Q: What does PBE+D3(BJ) give for BiTeCl (P63mc) (+1.6% biaxial strain in the (0001) plane)?
A: The volume is 32.8 Å³/atom.

Task: estimate the revPBE+D3(BJ) result for Br3 Pb1 Tl1 (Pm-3m).
Answer: volume 40.2 Å³/atom

In experiments on Al (Fm-3m), the volume is 16.41 Å³/atom (diffraction).
Q: What does EAM (force field) give for hexagonal close-packed aluminum (started as hcp)?
A: The volume is 17.0 Å³/atom.

When Cu (Fm-3m) is measured, the volume is 11.81 Å³/atom (diffraction).
Q: What does CHGNet 0.3.0 (machine-learned potential) give for copper (Fm-3m)?
A: The volume is 11.8 Å³/atom.